Computed values

Calculations on BST50 (BaSrTi2O6) in Fm-3m (structure relaxed at the r²SCAN level) with G0W0@r2SCAN, plus r2SCAN's shift by spin-orbit coupling yield a computed least direct gap of 3.29 eV. Experimentally, BaSrTi2O6 (alloy, Pm-3m) has a smallest direct gap of 3.96 eV (film, optical transmittance).
Calculations on MgGaAlTe2Se2 in C2 with r2SCAN+rVV10 yield a rms displacement at 298 K (Al, a) of 0.110 Å, a rms displacement at 298 K (Al, b) of 0.106 Å, a rms displacement at 298 K (Al, c) of 0.116 Å, a rms displacement at 298 K (Te, a) of 0.111 Å, a rms displacement at 298 K (Te, b) of 0.118 Å and a rms displacement at 298 K (Te, c) of 0.108 Å.
With r2SCAN with spin–orbit coupling, we obtain for lanthanum orthoferrite perovskite in Pnma an orbital moments (spins along c, Fe) of 0.018 μB and an orbital moments (spins along b, Fe) of 0.018 μB.
Calculations on the 189Os Mössbauer spectrum of UOsB4 in Cmmm with r2SCAN yield an isomer shift against a source of ¹⁸⁹Ir (Os) of -0.10 mm/s, a quadrupole coupling (Os) of -3.64 mm/s, a field gradient Vzz (Os) of -5.10 ×10²¹ V/m² and a field gradient's asymmetry (Os) of 0.66.
With r2SCAN with HSE06 band edges, we obtain for Hf vacancy in Ba3Hf2O7 in I4/mmm (in the growth that favours it most) a formation energy with Fermi level at valence band top (charge +2) of 3.44 eV.
Calculations on CoRh4Ge2 in R-3m with r2SCAN with spin–orbit coupling yield a magnetic anisotropy constant of 0.24 MJ/m³ and a magnetic anisotropy energy of 0.15 meV per magnetic atom.
Calculations on Cu2CdGeTe3S in Cm with r2SCAN+rVV10 yield a rms displacement at 298 K (Ge, a) of 0.103 Å, a rms displacement at 298 K (Ge, b) of 0.102 Å, a rms displacement at 298 K (Ge, c) of 0.097 Å, a rms displacement at 298 K (Te, a) of 0.109 Å, a rms displacement at 298 K (Te, b) of 0.106 Å and a rms displacement at 298 K (Te, c) of 0.109 Å.
Calculations on AgPtY2 in P2_1/m with r2SCAN yield a field gradient Vzz (Pt) of -14.3 ×10²¹ V/m² and a field gradient's asymmetry (Pt) of 0.70.
With r2SCAN with spin–orbit coupling, we obtain for positive charge carriers (holes) in Ca2Ge7O16 in P-4b2 (remark: The holes are so heavy that they may hop rather than move in bands, which the calculation assumes) a highest power factor over relaxation time (300 K) of 6.7 ×10¹⁰ W/(m K² s).
Calculations on Sn2SeS in Pmn21 with HSE06 with spin–orbit coupling yield a undoped Seebeck coefficient (a, 600 K) of -5 μV/K.
Calculations on BiF7Rb3 in Cm with r2SCAN yield a volume of 20.5 Å³/atom.
Calculations on YMgScSe4 in Imma with r2SCAN+rVV10 and r2SCAN yield a hole polaron mass of 1.2 m_e.